Simulation summary

Task: estimate the GFN1-xTB (tight binding) result for Ti$_{3}$SiO$_{8}$ in No. 65 (remark: doubtful).
Answer: effective mass of electrons 3.10 m_e

Q: What does PBE give for cubic spinel cadmium orthostannate?
A: The volume is 15 Å3/atom.
In the lab, Cd2SnO4 (Pbam) shows a volume of 12.51 Å³/atom (diffraction).

Task: estimate the r2SCAN result for wurtzite gallium(III) arsenide.
Answer: softest optical mode frequency at q = 0 (negative if unstable) 57.04 cm^-1

Task: estimate the Tersoff (force field) result for ordered Ge$_{0.875}$Si$_{0.125}$ in No. 35 ((001) plane strained biaxially by +2%).
Answer: elastic strain energy 9.641 meV per atom and average in-plane stress (tensile positive) 3.334 GPa